Computed values

| formula | space group | system | method | V/N [Å³/atom] | measured |
|---|---|---|---|---|---|
| orthorhombic ScPtGe | Pnma, #62 | - | r²SCAN | 17.5 | - |
| Tl4ZrO4 | I-4 | - | r2SCAN+rVV10 | 21.6 | - |
| KAu2O4 | I41/a | - | PBE | 16.2 | - |
| monoclinic Na₅Al₂OsO₈ | C2/m, #12 | - | r²SCAN | 10.3 | - |
| monoclinic Cs₃Co₃FeO₈ | P2, #3 | - | r2SCAN+U | 19.1 | - |
| orthorhombic SBr₄ | Fdd2, #43 | - | r2SCAN+rVV10 | 28.3 | - |
| monoclinic Li₄Mo₅F₁₉ | C2/c, #15 | - | r2SCAN+U | 12.1 | - |
| hexagonal KAuTe | P6₃/mmc, #194 | - | r2SCAN+rVV10 | 30.3 | volume 30.36 Å³/atom (diffraction) |
| orthorhombic Rb₂LiVSe₄ | Fddd, #70 | - | PBE | 32.5 | - |
| Cs3Cr2F12 | R3m | - | r2SCAN+U | 20.2 | - |
| orthorhombic Rb₂CuVSe₄ | Fddd, #70 | - | PBE | 31.0 | - |
| monoclinic Fe₂O₃(OH) | C2/m, #12 | - | r2SCAN+U | 9.0 | - |
| monoclinic Ag₂HgO₂ | C2/c, #15 | no spin | r2SCAN+rVV10 | 16.2 | Ag2HgO2 (P43212): volume 16.05 Å³/atom (diffraction) |
| orthorhombic NiP₂ | Pnnm, #58 | - | r²SCAN | 13.7 | NiP2 (C2/c): volume 14.59 Å³/atom (diffraction) |
| triclinic CuV₂O₆ | P1̄, #2 | - | r²SCAN | 12.3 | - |
| LuRhH3 | P4/nmm | - | r²SCAN | 9.4 | - |
| cubic La₂NiMnO₆ | Fm3̄m, #225 | - | r2SCAN+U | 11.5 | - |
| tetragonal V₅NiGa₂ | P4̄m2, #115 | - | r²SCAN | 13.0 | - |
| rhombohedral U₂O₅ | R3m, #160 | - | r²SCAN | 12.4 | U2O5 (Pnma): volume 16.04 Å³/atom (diffraction) |
| hexagonal LiAuC₂ | P6̄m2, #187 | - | r²SCAN | 16.1 | - |
| triclinic (PH₄)(PI₂Cl)I | P1, #1 | - | r2SCAN+D4 | 24.8 | - |
| orthorhombic Na₃FeO₄ | Pmn2₁, #31 | - | r2SCAN+U | 12.5 | - |
| pyrite-type OsSe₂ | - | - | r²SCAN | 17.8 | volume 17.52 Å³/atom (diffraction) |
| ZnInGaS4 | P63mc | - | r2SCAN+rVV10 | 21.2 | - |
| orthorhombic BaLu₂ThO₆ | Pmn2₁, #31 | - | HSE06 | 15.1 | - |
| monoclinic Rh₂BiSb | P2₁/m, #11 | - | r²SCAN | 19.6 | - |
| CuZnGaS3 | C2221 | - | r²SCAN | 18.9 | - |
| trigonal Ba₈Sr₄Au₃ | P3̄m1, #164 | - | r²SCAN | 54.5 | - |
| rhombohedral Ca₂ScAsO₆ | R3̄, #148 | - | HSE06 | 11.2 | - |
| cubic Cs₂MnVI₆ | Fm3̄m, #225 | - | r2SCAN+U | 39.6 | - |
| LiOCN | R3m | - | r²SCAN | 10.8 | - |
| trigonal PbZnTeO₆ | P312, #149 | - | r²SCAN | 12.2 | - |